First-principles data

## LiCd2InS4 (P2/m)
HSE06+D3 results
computed smallest valence-to-conduction band separation at the same k-point: 2.37 eV
computed energy gap including spin-orbit interaction: 2.36 eV
density: 4.41 g/cm3
energy relative to the most stable decomposition products: 79 meV atom⁻¹

## 4H-SrMnO3 (P63/mmc)
HSE06 hybrid DFT results
computed smallest valence-to-conduction band separation at the same k-point: 3.53 eV
lab value: SrMnO3 (4H hexagonal perovskite, P63/mmc): band gap = 2.5 eV (film, UV-Vis transmission)

## Ba2OTe (P4/nmm)
HSE06 hybrid DFT results
computed smallest valence-to-conduction band separation at the same k-point: 2.64 eV
computed energy gap including spin-orbit interaction: 2.39 eV
density: 5.40 g/cm3
energy relative to the most stable decomposition products: -44 meV atom⁻¹
lab value: optical gap = 3.0 eV (approximate value)

## Ca3TeO6 (R-3)
HSE06 hybrid DFT results
computed smallest valence-to-conduction band separation at the same k-point: 5.39 eV

## MgBe3TeSe3 (Pmn2_1)
HSE06 hybrid DFT results
computed smallest valence-to-conduction band separation at the same k-point: 3.81 eV

## FeInV2O8 (C2/m)
r2SCAN+U results
computed smallest valence-to-conduction band separation at the same k-point: 2.51 eV

## TaBO4 (I4_1/a)
HSE06 hybrid DFT results
computed smallest valence-to-conduction band separation at the same k-point: 4.90 eV
computed energy gap including spin-orbit interaction: 4.72 eV

## MgIn2Te4 (R-3m)
HSE06 hybrid DFT results
computed smallest valence-to-conduction band separation at the same k-point: 0.96 eV

## alpha-AgSO4 (C2/c)
HSE06 hybrid DFT results
computed smallest valence-to-conduction band separation at the same k-point: 1.95 eV
computed energy gap including spin-orbit interaction: 1.86 eV

## Cu2CdGeTe2S2 (C2)
HSE06 hybrid DFT results
computed smallest valence-to-conduction band separation at the same k-point: 1.04 eV
computed energy gap including spin-orbit interaction: 0.96 eV

## AlTaO4 (Pbcn)
HSE06 hybrid DFT results
computed smallest valence-to-conduction band separation at the same k-point: 5.03 eV
computed energy gap including spin-orbit interaction: 4.98 eV

## SiN (P-3m1)
HSE06 hybrid DFT results
computed smallest valence-to-conduction band separation at the same k-point: 4.10 eV
density: 2.45 g/cm3
energy relative to the most stable decomposition products: 306 meV atom⁻¹
lab value: SiN (phase not stated): density = 3.17 g/cm³ (silicocyanogen, (Si2N2)x)

## ScSCl (Pmmn)
HSE06 hybrid DFT results
computed smallest valence-to-conduction band separation at the same k-point: 3.10 eV

## Ga2Te3 (I-4)
HSE06 hybrid DFT results
computed smallest valence-to-conduction band separation at the same k-point: 0.51 eV
computed energy gap including spin-orbit interaction: 0.32 eV
lab value: Ga2Te3 (defect zincblende, F-43m): band gap = 1.35 eV

## chalcopyrite MgSnP2
r2SCANh results
computed smallest valence-to-conduction band separation at the same k-point: 2.29 eV
density: 3.42 g/cm3
energy relative to the most stable decomposition products: -10 meV atom⁻¹

## Ca6Mg2Sb2Te5 (R-3m)
HSE06 hybrid DFT results
computed smallest valence-to-conduction band separation at the same k-point: 2.62 eV
computed energy gap including spin-orbit interaction: 1.52 eV

## Li5InO4 (Pbca)
HSE06 hybrid DFT results
computed smallest valence-to-conduction band separation at the same k-point: 4.23 eV
density: 3.48 g/cm3

## VO (Cmcm)
r2SCAN+U results
computed smallest valence-to-conduction band separation at the same k-point: 2.44 eV

## t-ZrO2
PBE0 results
computed smallest valence-to-conduction band separation at the same k-point: 6.59 eV
density: 6.11 g/cm3
energy relative to the most stable decomposition products: 32 meV atom⁻¹
lab value: density = 6.09 g/cm³ (tetragonal, ceramic, Y2O3-stabilised); ZrO2 (tetragonal, P42/nmc): smallest direct gap = 5.87 eV (film, nanostructure, 5 nm layers in Al2O3 nanolaminate, Al2O3 absorption subtracted, optical transmission and reflection)

## TbIrSe3 (Pnma)
HSE06 hybrid DFT results
remark: 4f levels left out
computed smallest valence-to-conduction band separation at the same k-point: 0.97 eV
computed energy gap including spin-orbit interaction: 0.91 eV

## Ca4P2O (I4/mmm)
HSE06 hybrid DFT results
computed smallest valence-to-conduction band separation at the same k-point: 2.30 eV

## TlCl3 (C2/m)
HSE06 hybrid DFT results
computed smallest valence-to-conduction band separation at the same k-point: 3.40 eV
computed energy gap including spin-orbit interaction: 3.31 eV

## Ag2HgSiSeS3 (Cm)
HSE06 hybrid DFT results
computed smallest valence-to-conduction band separation at the same k-point: 1.52 eV

## La2ZnO4 (I4/mmm)
HSE06 hybrid DFT results
computed smallest valence-to-conduction band separation at the same k-point: 2.99 eV

## ThTaN3 (Pm-3m)
HSE06 hybrid DFT results
computed smallest valence-to-conduction band separation at the same k-point: 0.88 eV
computed energy gap including spin-orbit interaction: 0.58 eV
density: 11.53 g/cm3
energy relative to the most stable decomposition products: 239 meV atom⁻¹

## TlO(OH) (Cmc21)
HSE06 hybrid DFT results
computed smallest valence-to-conduction band separation at the same k-point: 1.84 eV

## Ir2OsAs2S4 (P2_1/c), without spin polarization
r2SCAN meta-GGA results
computed smallest valence-to-conduction band separation at the same k-point: 1.18 eV

## Gd3Be4ScAl4O16 (Pm)
HSE06 hybrid DFT results
computed smallest valence-to-conduction band separation at the same k-point: 6.25 eV

## Pb3O5 (Cmce)
HSE06 hybrid DFT results
computed smallest valence-to-conduction band separation at the same k-point: 1.93 eV

## La3WO6Cl3 (P6_3/m)
HSE06 hybrid DFT results
computed smallest valence-to-conduction band separation at the same k-point: 4.56 eV
lab value: optical gap = 3.84 eV (powder, diffuse reflectance)

## SrZrSiO5 (C2/c), without spin polarization
r2SCAN meta-GGA results
computed smallest valence-to-conduction band separation at the same k-point: 4.96 eV

## La2GaAlO6 (R-3)
HSE06 hybrid DFT results
computed smallest valence-to-conduction band separation at the same k-point: 5.84 eV
computed energy gap including spin-orbit interaction: 5.75 eV